| formula | space group | theory | remark | result | experiment |
|---|---|---|---|---|---|
| matlockite-type BaBrF | - | PBE0 | - | E$_g$ (PBE0) 6.82 eV | optical gap = 7.6 eV (excitation spectrum threshold) |
| hexagonal FeSe | - | r²SCAN+rVV10 | - | magnetic moment 0.00 μB/atom | - |
| HfSnO$_3$ | R3m | r²SCAN+rVV10 | - | magnetic moment 0.00 μB/atom | - |
| TlInP$_2$Se$_6$ | P$\bar{1}$ | HSE06 | - | calculated smallest direct band-gap energy E$_g$,dir 2.35 eV | - |
| Li$_2$BiFe$_3$O$_8$ | P4$_3$32 | r²SCAN+U | - | calculated E$_g$ 1.73 eV | - |
| Ti2SiO5 | I41/amd | r²SCAN+U | - | volume per atom 11.8 Å3/atom | - |
| NaSbTeSe | Pm | r²SCAN+rVV10 | - | enthalpy of formation -0.64 eV per atom | - |
| BaSb$_2$N$_4$ | P2$_1$ | r²SCAN+rVV10 | - | mass density 5.64 g/cc; E$_{hull}$ (compound itself excluded from the hull) 379 meV atom⁻¹; E$_{coh}$ 3.89 eV per atom | - |
| ZrCl$_3$ | R$\bar{3}$c | r²SCAN+D4 | - | magnetic moment 0.25 μB/atom | - |
| double perovskite Ba$_2$MgMoO$_6$ | - | PBE | - | magnetic moment 0.00 μB/atom | - |
| monoclinic Cu$_2$SiS$_3$ | - | the RPA on the volume (on PBEsol's orbitals) | - | V$_0$ (RPA) 17.55 Å3/atom | - |
| Gd3NCl6 | Cm | r²SCAN+rVV10 | the magnetic order is undecided | maximum local magnetic moment 6.90 Bohr magnetons; saturation magnetization 0.37 T; energy gain of the FM state over the most stable alternative spin configuration -2 meV per magnetic atom | - |